First-principles data

When GdNi in Cmcm is calculated with DFT-r2SCAN, the net magnetic moment μ is 3.7 μB per atom. Experiment gives it a saturation moment per atom of 3.6 μB (orthorhombic CrB type, earlier magnetization measurement). We ran HSE06+D3 on Sc₂CO in R-3m and found that its net magnetic moment μ is 0.0 μB per atom. When NaLiF₂ in R-3m is calculated with DFT-r2SCAN, the net magnetic moment μ is 0.0 μB per atom. When RhPt₄SnP in P4/mmm is calculated with DFT-r2SCAN, the net magnetic moment μ is 0.0 μB per atom. When BiRhTe in P2₁3 is calculated with DFT-r2SCAN, the net magnetic moment μ is 0.0 μB per atom. We ran r2SCAN+rVV10 on NaLi₂BiCl₆ in R-3 and found that its net magnetic moment μ is 0.0 μB per atom. When LaCuC in C2/m is calculated with r2SCAN+rVV10, the net magnetic moment μ is 0.0 μB per atom. We ran r2SCAN+rVV10 on lithium metaplumbate (Li₂PbO₃) in C2/m and found that its net magnetic moment μ is 0.0 μB per atom.